{"compound": "bct Sn", "space_group": "I4/mmm", "method": "PET-MAD-S 1.6 (machine-learned potential)", "C44 [GPa]": 17.28, "ν_VRH": 0.441, "isotropic aggregate V_P [km s⁻¹]": 2.604, "transverse sound velocity v_t of the polycrystalline aggregate [km s⁻¹]": 0.849, "Debye temperature Θ_D from the average sound velocity [K]": 96.06, "observed": "Sn (I41/amd): Poisson's ratio 0.33 (293 K, annealed), transverse speed of sound 1.67 km/s (polycrystal, 295 K), Debye temperature 200 K (calorimetric, limit T to 0 K); Sn (phase not stated): longitudinal speed of sound 3.32 km/s (bulk (plate) velocity)"}
{"compound": "Fe2Co4GePb", "space_group": "P4/mmm", "method": "PW91", "magnetization M [μB per atom]": 1.17}
{"compound": "SnSi3", "space_group": "C2", "system": "on the lattice of GeSi3", "method": "GGA-PBE", "near-Fermi-level density of states (DOS, window half-width ≈ 0.2 eV) [states/eV per atom]": 0.209}
{"compound": "Y2O2Te", "space_group": "I4/mmm", "method": "GGA-PBEsol", "calculated smallest direct gap [eV]": 2.226}
{"compound": "GdCuSn", "space_group": "P6_3mc", "system": "+2% uniaxial strain along [1-100]", "method": "GGA-PBE", "calculated E_g [eV]": 0.00}
{"compound": "HfIn", "space_group": "Pm-3m", "method": "GGA-PBEsol", "cell parameter a [angstrom]": 3.480, "density ρ [g/cc]": 11.55, "⟨d_NN⟩ [angstrom]": 3.014}
{"compound": "RbCuScN2", "space_group": "P-4m2", "system": "+2% uniaxial strain along [100]", "method": "GGA-PBEsol", "near-Fermi-level density of states (DOS, window half-width ≈ 0.2 eV) [states/eV per atom]": 0.676, "largest atomic spin magnetic moment [Bohr magnetons]": 0.002, "strain energy per atom [meV per atom]": 1.226, "uniaxial stress (tension positive) [GPa]": 1.281}
{"compound": "InGaAl2N4", "space_group": "Pm", "system": "+2.25% biaxial strain in the (010) plane, other dimensions held", "method": "GGA-PBEsol", "⟨d_NN⟩ [angstrom]": 1.955, "minimum distance from N to its nearest neighbors [angstrom]": 1.893, "longest N–neighbour distance in the first coordination sphere [angstrom]": 2.192}
{"compound": "PtNiSi2", "space_group": "Pmc2_1", "system": "+2% biaxial strain in the (010) plane", "method": "GGA-PBEsol", "near-Fermi-level density of states (DOS, window half-width ≈ 0.2 eV) [states/eV per atom]": 0.227}
{"compound": "TiHfCN", "space_group": "R3m", "method": "PET-OMAD-S (machine-learned potential)", "E_f [eV per atom]": -1.49}
{"compound": "NiAg11Sn3Sb", "space_group": "Pm", "system": "-3% biaxial strain in the (100) plane, other dimensions held", "method": "DFT-LDA", "near-Fermi-level density of states (DOS, window half-width ≈ 0.4 eV) [states/eV per atom]": 0.306}
{"compound": "Na3V2SbO6", "space_group": "C2/m", "method": "r²SCAN", "calculated E_g sampled on the k-grid (possibly larger than the full-zone gap, set to 0 when less than 0.1 eV) [eV]": 0.51}
{"compound": "NiSi (nickel monosilicide)", "space_group": "Pmmn", "method": "WC", "near-Fermi-level density of states (DOS, window half-width ≈ 0.2 eV) [states/eV per atom]": 0.275, "average v_F [10⁵ m/s]": 5.895}
{"compound": "PdNiGe", "space_group": "P4/nmm", "method": "WC", "near-Fermi-level density of states (DOS, window half-width ≈ 0.2 eV) [states/eV per atom]": 0.163}
{"compound": "CoCu2Ni", "space_group": "Cm", "system": "on the lattice of CoPt2Ni", "method": "GGA-PBE", "near-Fermi-level density of states (DOS, window half-width ≈ 0.2 eV) [states/eV per atom]": 1.085, "average v_F [10⁵ m/s]": 2.357, "spin polarisation near the Fermi level [%]": -64.10, "largest atomic spin magnetic moment [Bohr magnetons]": 1.777}
{"compound": "B6AlSb7", "space_group": "Cm", "system": "+2.4% uniaxial strain along [100], other dimensions held", "method": "GGA-PBE", "⟨d_NN⟩ [angstrom]": 2.333, "minimum distance from Sb to its nearest neighbors [angstrom]": 2.301, "longest Sb–neighbour distance in the first coordination sphere [angstrom]": 2.631}
{"compound": "Ge3Si", "space_group": "P3m1", "system": "+0.75% biaxial strain in the (0001) plane", "method": "GFN1-xTB (tight binding)", "remark": "without LO-TO splitting", "highest phonon wavenumber at q = 0 (without LO–TO splitting) [cm^-1]": 315}
{"compound": "Ta5NbN6", "space_group": "P-6", "system": "-1.2% uniaxial strain along [11-20]", "method": "GGA-PBEsol", "mean ε_trans [%]": 0.324}
{"compound": "BaSrZr2O6", "space_group": "Pmm2", "method": "GGA-PBE", "density ρ [g/cc]": 5.612, "⟨d_NN⟩ [angstrom]": 2.242, "cell parameter a [angstrom]": 4.204, "lattice constant b [angstrom]": 8.405, "unit-cell parameter c [angstrom]": 4.215, "average nearest-neighbor distance at the 6-coordinate Zr site [angstrom]": 2.105}
{"compound": "Ge2SbGaTe5", "space_group": "P3m1", "system": "+1% biaxial strain in the (0001) plane", "method": "rev-vdW-DF2", "strain energy per atom [meV per atom]": 0.916, "⟨σ_∥⟩ (tension positive) [GPa]": 0.681}
{"compound": "NbNiSi", "space_group": "F-43m", "method": "r²SCAN", "B_0 [GPa]": 189}
{"compound": "PbGe7", "space_group": "P3m1", "method": "GGA-PBE", "density ρ [g/cc]": 5.700, "⟨d_NN⟩ [angstrom]": 2.535, "cell parameter a [angstrom]": 4.167, "unit-cell parameter c [angstrom]": 13.87, "average nearest-neighbor distance at the 4-coordinate Pb site [angstrom]": 2.697}
{"compound": "Co6HfZr2Si6", "space_group": "C2/m", "system": "-0.75% uniaxial strain along [100]", "method": "GGA-PBE", "cell parameter a [angstrom]": 10.27, "lattice constant b [angstrom]": 3.746, "unit-cell parameter c [angstrom]": 11.22, "density ρ [g/cc]": 7.279, "⟨d_NN⟩ [angstrom]": 2.366, "minimum distance from Si to its nearest neighbors [angstrom]": 2.234}
{"compound": "RbLaCuO3", "space_group": "Imm2", "method": "revTPSS", "near-Fermi-level density of states (DOS, window half-width ≈ 0.2 eV) [states/eV per atom]": 0.150}